{"compound": "ZrSrO3", "space_group": "P4mm", "method": "HSE06@PBE", "calculated bandgap [eV]": 5.29}
{"compound": "Pb2HfZrO6", "space_group": "P4/mmm", "system": "at 4 GPa", "method": "GGA-PBE", "calculated bandgap [eV]": 2.43}
{"compound": "rock-salt ErSb", "space_group": "Fm-3m", "system": "+2% biaxial strain in the (111) plane", "method": "RPBE", "calculated bandgap [eV]": 0.00}
{"compound": "cubic CdCsCl3", "system": "+2% biaxial strain parallel to (001)", "measured": "unstrained CdCsCl3 (P63/mmc): optical gap 4.75 eV (optical absorption)", "method": "PBE0@PBE", "calculated bandgap [eV]": 3.79}